With HSE06 hybrid DFT, we obtain for ZrAu2 (I4/mmm) a calculated E_g of 0.00 eV.
Calculations on Li2O (P42/mnm) (biaxially strained by -2.4% in the (110) plane) with rigid-ion Morse (force field) yield a V/N of 9.6 Å^3/atom. When unstrained Li2O (Fm-3m) is measured, the volume is 8.23 Å³/atom (diffraction).
Calculations on AgAl3Ba (I4mm) (constrained to the BaAgGa3 lattice) with DFT (PBEsol) yield an average nearest-neighbor distance ⟨d_NN⟩ of 2.775 Å and an average Al-site bond length (first coordination sphere) of 2.682 Å.
With vdW-DF-C09, we obtain for C (R-3m) (+3.6% uniaxial strain along [0001], other dimensions held) a lowest q = 0 optical phonon frequency ν_opt (minus sign if imaginary) of 32.01 cm-1.
With r2SCAN meta-GGA, we obtain for Mo3NbZr2 (R-3m) a ΔE_f of -0.12 eV atom⁻¹.
Calculations on CsH2KS2 (Pm) with vdW-DF3-opt2 yield an electron effective mass of 0.38 m_0.
Calculations on GeO6SiSn (P312) (biaxially strained by -1.5% in the (0001) plane) with r2SCAN meta-GGA yield a strain perpendicular to the (0001) plane of 1.209 %.
With DFT (PBEsol), we obtain for Ti2W7 (P-3m1) an electrical resistivity at 300 K of 7.9 micro-ohm cm.
Calculations on MoTa3W4 (Pmm2) with r2SCAN+rVV10 yield a calculated E_g of 0.00 eV.
With RS-DDH, we obtain for O4S3Sc4 (Amm2) a calculated E_g of 2.60 eV.
Calculations on Hf5InPt4 (C2/m) with DFT (PBEsol) yield a polycrystalline longitudinal elastic wave velocity v_l of 3.617 km/s, a shear sound speed (polycrystalline) of 1.573 km/s and an elastic Debye temperature θ_D of 192.9 K.
With SCAN+rVV10, we obtain for Al3ZnZr2 (R-3m) a DOS within ~0.2 eV of E_F of 0.495 states/eV per atom.
Calculations on CoIrNb (P63/mmc) (+3.6% strain along the [11-20] axis, no transverse cell relaxation) with HSE06 hybrid DFT yield a DOS within ~0.2 eV of E_F of 0.531 states/eV per atom, an energy difference ΔE with respect to the unstrained lattice of 25.62 meV atom⁻¹ and a uniaxial stress σ (positive in tension) of 16.11 GPa.
With MACE-MPA-0 (machine-learned potential), we obtain for GeSiSn3 (R3m) a V/N of 29.4 Å^3/atom.
Calculations on CaIrSn (P4/nmm) (biaxially strained by -1.5% in the (001) plane) with r2SCAN meta-GGA yield an a of 4.358 Å, a c of 7.166 Å, a calculated density of 8.566 g cm⁻³, an average nearest-neighbor distance ⟨d_NN⟩ of 2.815 Å, a d_min(Ir–first shell) of 2.671 Å and a distance from Ir to its farthest first-shell neighbor of 2.671 Å.
With MEAM (force field), we obtain for VPd3 (Pm-3m) (+2.4% biaxial strain in the (111) plane, other dimensions held) (remark: not the ground state) a lowest q = 0 optical phonon frequency ν_opt (minus sign if imaginary) of 122.2 cm-1.
With r2SCAN meta-GGA, we obtain for Rb2K2CdP2 (R-3m) an a of 5.878 Å, a c of 26.91 Å, a calculated density of 2.620 g cm⁻³ and an average nearest-neighbor distance ⟨d_NN⟩ of 2.940 Å.
With r2SCAN meta-GGA, we obtain for RbCa2Cl5 (Immm) (at 4.5 GPa) an a of 4.010 Å, a unit-cell parameter b of 6.824 Å, a c of 14.07 Å, a calculated density of 2.957 g cm⁻³, an average nearest-neighbor distance ⟨d_NN⟩ of 2.771 Å and a d_min(Rb–first shell) of 3.349 Å.
With HSE06 hybrid DFT, we obtain for KRb3Te2 (P-4m2) a calculated lowest direct band-gap energy E_dir of 2.718 eV.
With HSE06 hybrid DFT, we obtain for CaCu2O3 (Cmmm) a V/N of 12.0 Å^3/atom.
Calculations on CaLa3Pd2Zn4 (C2) with PET-OMAD-S (machine-learned potential) yield a shear sound speed (polycrystalline) of 1.696 km/s and an elastic Debye temperature θ_D of 203.0 K.
Calculations on As2ClFO6Ti (P3) with BEEF-vdW yield a V/N of 17.8 Å^3/atom.
With HISS+SOC, we obtain for AgAlBaGe2 (I-4m2) a calculated E_g of 0.00 eV.
With DFT (PBEsol), we obtain for BC8 Si (+1.5% equibiaxial strain in (110), other strain components zero) an energy difference ΔE with respect to the unstrained lattice of 5.484 meV atom⁻¹ and a half-trace of the in-plane stress tensor (compression negative) of 3.222 GPa.
Calculations on AuGaTe2 (I-42d) with HSE06 hybrid DFT (remark: doubtful: the gap is so narrow that the bands may be inverted) yield a directionally averaged hole effective mass (harmonic mean) of 0.060 m_0.
Calculations on AgGeHgNaSSe3 (P1) with r2SCAN meta-GGA yield a calculated E_g of 0.66 eV.
With HISS, we obtain for ilmenite-type LiNbO3 (R-3) a V/N of 11.0 Å^3/atom. Experiment gives it a volume of 11.26 Å³/atom (diffraction).
Calculations on NiCu5 (P-6m2) with r2SCAN meta-GGA yield a ΔE_f of 0.03 eV atom⁻¹.
Calculations on Ca4OS3 (Pmn21) ([100], [010] shear strain component = +2.4%) with PBE0 yield a calculated lowest direct band-gap energy E_dir of 4.581 eV, an energy difference ΔE with respect to the unstrained lattice of 0.191 meV atom⁻¹ and a stress in shear of 0.102 GPa.
With DFT-LDA, we obtain for Co2MgP2 (I4/mmm) a DOS within ~0.2 eV of E_F of 0.482 states/eV per atom.
Calculations on C4Mo7V (P3m1) with DFT (PBEsol) yield a ΔE_f of -0.20 eV atom⁻¹.
With HISS, we obtain for AgGaHg2O4 (I-42m) (remark: doubtful) a calculated E_g of 1.02 eV.